Simulation summary

| Crystal | Symmetry | System | Method | Theoretical band-gap energy [eV] | measured |
|---|---|---|---|---|---|
| cubic Be4CuAl | F-43m | - | PBE | 0.00 | - |
| trigonal In6As3SbP2 | P31m | - | PBEsol | 0.00 | - |
| wurtzite MgS | P63mc | - | PBE | 3.39 | - |
| hexagonal InTe | P-6m2 | - | GW (G0W0 from PBEsol) | 0.68 | InTe (I4/mcm): band gap 0.22 eV (polycrystal, optical absorption) |
| orthorhombic LaYCuO4 | Aem2 | +1.2% biaxial strain parallel to (010) | PBE | 0.00 | - |
| cubic Tl2LiSbI6 | Fm-3m | - | r²SCAN | 1.99 | - |
| tetragonal Hf2MnCo | I4mm | - | PBEsol | 0.00 | - |
| CsPbI2Br perovskite | P4/mmm | - | GW (G0W0 from LDA) | 2.27 | - |
| tetragonal Hf2ZrTiO8 | P-42m | - | HSE06 | 5.14 | - |
| trigonal BaGa2H2 | P-3m1 | - | WC | 0.00 | - |
| Li2O | Fm-3m | - | PBEsol | 5.13 | band gap 8.0 eV (single crystal) |
| orthorhombic SnGeSi2O8 | Cmmm | -0.8% biaxial strain parallel to (001) | HSE03 | 3.88 | - |